DFT results

At the r2SCAN+U level, NiRbCl3 (Pm-3m, cubic) shows a volumetric mass density of 3.60 g/cm^3 and an energy relative to competing phases of 55 meV per atom.
According to r²SCAN, La5PtSi4 (Cmcm) has a volumetric mass density of 6.42 g/cm^3, an energy relative to competing phases of 20 meV per atom, an atomisation energy per atom of 5.29 eV atom⁻¹ and a D(EF) of 0.56 per eV per atom.
According to GGA-PBE, BaB2Se4 (I422, tetragonal) has a ΔHf of -0.72 eV atom⁻¹.
According to GGA-PBE, ZnMgLa (P-62m, hexagonal) has a net magnetic moment μ of 0.00 μB/atom.
According to r2SCAN+rVV10, AlMnSb2O6 (P-1, triclinic) has a volumetric mass density of 4.88 g/cm^3 and an atomisation energy per atom of 5.06 eV atom⁻¹.
According to r²SCAN, SnRb2Te5 (I4/mcm, tetragonal) has a net magnetic moment μ of 0.00 μB/atom.
At the r²SCAN level, Heusler Ru2TaGa (Fm-3m) shows a volumetric mass density of 12.93 g/cm^3, an atomisation energy per atom of 6.50 eV atom⁻¹ and a D(EF) of 0.016 per eV per atom.
At the HSE level, BiCaCsCl6 (P312, trigonal) shows a calculated bandgap of 5.09 eV.
At the r2SCAN+rVV10 level, K2BeP2 (Pnma) shows a V/N of 22.6 Å³/atom.
In experiments on TaC (NaCl-type, Fm-3m), the formation enthalpy is -140 kJ/mol. At the r²SCAN level, TaC (P63/mmc, hexagonal) shows a ΔHf of -0.57 eV atom⁻¹.
According to r2SCAN+rVV10, Cu2BaO2Br (I4/m, tetragonal) has a V/N of 20.6 Å³/atom.
According to r2SCAN+rVV10, LiH5TeO6 (P1) has a V/N of 8.8 Å³/atom.
At the HSE level, LiB2O2N (I-4m2, tetragonal) shows a calculated bandgap of 6.84 eV.
At the r²SCAN level, BeRh6ZrSc (F-43m, cubic) shows a V/N of 14.4 Å³/atom.
At the r²SCAN level, Zn2Mn6LiGe4 (Amm2, orthorhombic) shows a calculated bandgap of 0.00 eV.
At the GGA-PBE level, CuSmP2 (I4/mmm, tetragonal) (remark: 4f moments left out) shows a net magnetic moment μ of 0.00 μB/atom.
According to r2SCAN+rVV10, GdO(OH) (R3m) has a volumetric mass density of 5.96 g/cm^3, an energy relative to competing phases of 122 meV per atom and an atomisation energy per atom of 5.79 eV atom⁻¹.
According to r2SCAN+U, Fe2Ca3O6 (I4/mmm, tetragonal) has a ΔHf of -2.56 eV atom⁻¹.
According to r2SCAN+rVV10, SnCsIO6 (P312, trigonal) has a net magnetic moment μ of 0.00 μB/atom.
At the r²SCAN level, InPd2Tm (Fm-3m, cubic) (remark: 4f levels left out) shows a calculated bandgap of 0.00 eV.
At the r2SCAN+rVV10 level, Ag5Li7S6 (P1, triclinic) shows a V/N of 17.2 Å³/atom.
At the PBE+U level, MnCrVO5 (C2/c) shows a ΔHf of -2.31 eV atom⁻¹.
At the r2SCAN+U+rVV10 level, CrKCl3 (P21/c, monoclinic) shows a site magnetic moment (max.) of 3.42 μ_B, a Js of 0.00 T and a FM stabilisation energy against the most favourable competing order of -4 meV per magnetic atom.
At the r2SCAN+rVV10 level, Mg4KAs3 (P4/mmm, tetragonal) shows a volumetric mass density of 2.99 g/cm^3 and an atomisation energy per atom of 2.95 eV atom⁻¹.
Experiment gives LiGaO2 (Pna21) a band gap of 5.6 eV (powder, optical band gap). At the r2SCAN+U level, LiGaO2 (Cmc21) (no spin) shows a calculated bandgap of 4.75 eV.
At the GGA-PBE level, MgSn(BO3)2 (R-3) shows a ΔHf of -2.28 eV atom⁻¹.
According to PBEsol+DMFT at 600 K, Fe2Sr3O5Cl2 (I4/mmm, tetragonal) has a proportion of states on the magnetic ions at that gap's poorer edge of 47 %.
According to HSE, Sr2SiO6C (P21, monoclinic) has a calculated bandgap of 6.25 eV.
At the GGA-PBE level, VTiCl6 (Pnn2, orthorhombic) shows a site magnetic moment (max.) of 2.05 μ_B, a Js of 0.18 T and a FM stabilisation energy against the most favourable competing order of 18 meV per magnetic atom.
At the DD-r2SCANH with spin-orbit coupling level, BiLuF6 (Pmn21, orthorhombic) shows a calculated bandgap of 7.54 eV.
At the r²SCAN level, Al2GdLaO6 (R32, rhombohedral) shows a V/N of 10.6 Å³/atom.
At the r2SCAN+rVV10 level, BaLi2O2 (P-3m1, trigonal) shows a net magnetic moment μ of 0.00 μB/atom.